## (001)-oriented BaTiN2 surface (space group P4/nmm)
DFT (r2SCAN) results
ionization energy: 1.78 eV

## (310)-oriented P4O6 surface (space group I-43m)
r2SCAN+rVV10 results
ionization energy: 6.76 eV

## (10-12)-oriented BaCu2GeS4 surface (space group P3121)
r2SCAN+rVV10 results
ionization energy: 5.00 eV

## Mn3Ga2O8 (space group C2/m), (100) surface
r2SCAN+U+rVV10 results
ionization energy: 5.99 eV

## (102)-oriented GaAlP2 surface (space group I-42d)
DFT (r2SCAN) results
ionization energy: 5.77 eV

## (110)-oriented cubic SrTiO3 surface (space group Pm-3m)
DFT (r2SCAN) results
ionization energy: 6.31 eV
experimental value: SrTiO3 (cubic perovskite, Pm-3m): ionisation energy 7.5 eV ((001) face, photoelectron spectroscopy)

## (001)-oriented Ge3TeS2 surface (space group C2/m)
r2SCAN+rVV10 results
ionization energy: 4.36 eV

## (100)-oriented alpha-N2O4 surface
r2SCAN+rVV10 results
ionization energy: 7.47 eV

## (001)-oriented ZnAu2O4 surface (space group I41/amd)
r2SCAN+U+rVV10 results
ionization energy: 6.50 eV

## (100)-oriented Ag2GeSe2S surface (space group Cmc21)
DFT (r2SCAN) results
ionization energy: 5.63 eV

## (010)-oriented Mg2HgSe3 surface (space group Cc)
DFT (r2SCAN) results
ionization energy: 6.30 eV

## ZnIn2GeN4 (space group Pc), (010) surface
r2SCAN+rVV10 results
ionization energy: 5.31 eV

## (10-1)-oriented KTlS surface (space group P21/m)
r2SCAN+rVV10 results
ionization energy: 3.28 eV

## (100)-oriented Ba2HfTiO6 surface (space group Fm-3m)
DFT (r2SCAN) results
ionization energy: 4.02 eV

## (10-11)-oriented CuPO3 surface (space group R-3)
DFT (r2SCAN) results
ionization energy: 5.74 eV

## (0001)-oriented Na3MoCl6 surface (space group P-31c)
r2SCAN+U+rVV10 results
ionization energy: 7.48 eV